{"formula": "Cu4SSeTe2", "sg": "#156", "case": "+3% biaxial strain parallel to (10-10)", "xc": "GGA-PBEsol", "calculated band-gap energy [eV]": 0.00}
{"formula": "Pd3Ga3Nb2", "sg": "#21", "xc": "HSEsol", "calculated band-gap energy [eV]": 0.00}
{"formula": "Li2RbH3", "sg": "#71", "xc": "HSE", "calculated band-gap energy [eV]": 3.75}
{"formula": "TiPd3", "sg": "I4/mmm", "xc": "HSE", "calculated band-gap energy [eV]": 0.00}
{"formula": "tetradymite (Bi2Te2S)", "sg": "#166", "xc": "B3LYP", "calculated band-gap energy [eV]": 1.15, "measured": "band gap = 0.22 eV (polycrystal, from the Seebeck coefficient against temperature)"}
{"formula": "Sn2Pd3S2", "sg": "#166", "xc": "HSE", "calculated band-gap energy [eV]": 0.00}
{"formula": "K2NiF4-type dicalcium silicate", "xc": "RS-DDH", "calculated band-gap energy [eV]": 6.98}
{"formula": "NiBa3O4", "sg": "#167", "xc": "r²SCAN+rVV10", "calculated band-gap energy [eV]": 1.12}
{"formula": "LaSO", "sg": "#64", "xc": "HISS", "calculated band-gap energy [eV]": 3.01, "measured": "optical gap = 2.56 eV (the onset of absorption within the sulphur pairs, at an unstated temperature, by diffuse reflectance, on a powder)"}
{"formula": "Fe3Co2", "sg": "#12", "case": "+2.4% biaxial strain parallel to (001)", "xc": "DFT-LDA", "calculated band-gap energy [eV]": 0.00}
{"formula": "roquesite (copper indium sulfide)", "xc": "HSE", "calculated band-gap energy [eV]": 1.29, "measured": "band gap = 1.5 eV (tetragonal, direct)"}
{"formula": "Ir4ScY3", "sg": "#123", "xc": "HSE", "calculated band-gap energy [eV]": 0.00}
{"formula": "GaBNAs", "sg": "#187", "case": "+1% biaxial strain parallel to (0001)", "xc": "B3PW91", "calculated band-gap energy [eV]": 0.88}
{"formula": "NbTaPbO6", "sg": "#8", "xc": "GGA-PBEsol", "calculated band-gap energy [eV]": 2.58}
{"formula": "RuPdCaGe2", "sg": "#119", "xc": "HISS", "calculated band-gap energy [eV]": 0.00}
{"formula": "Ta3NbTi2N6", "sg": "#146", "xc": "MS-PBEl", "calculated band-gap energy [eV]": 0.00}
{"formula": "RhNiP", "sg": "F-43m", "xc": "PBEsol+DMFT", "calculated band-gap energy [eV]": 0.00}
{"formula": "TiHf2Sc6Mg3", "sg": "#65", "xc": "r²SCAN", "calculated band-gap energy [eV]": 0.00}
{"formula": "InCu2Y2", "sg": "#71", "xc": "HISS", "calculated band-gap energy [eV]": 0.00}
{"formula": "ZrMg2N2", "sg": "#164", "case": "ε_[0001] = -2%, uniaxial", "xc": "DFT-LDA", "calculated band-gap energy [eV]": 0.00}
{"formula": "MoVTe4", "sg": "P-6m2", "case": "-4.5% uniaxial strain along [1-100]", "xc": "HSE", "calculated band-gap energy [eV]": 0.48}
{"formula": "chalcopyrite silver aluminium sulfide", "sg": "#122", "xc": "optPBE-vdW", "calculated band-gap energy [eV]": 1.92, "measured": "band gap = 3.13 eV (single crystal, room-temperature gap)"}
{"formula": "SnInSb", "sg": "#186", "case": "ε_[0001] = -2.4%, uniaxial", "xc": "HSEsol+SOC", "calculated band-gap energy [eV]": 0.00}
{"formula": "InNaK2I4", "sg": "#10", "case": "ε_[010] = +1.5%, uniaxial", "xc": "HSE", "calculated band-gap energy [eV]": 3.48}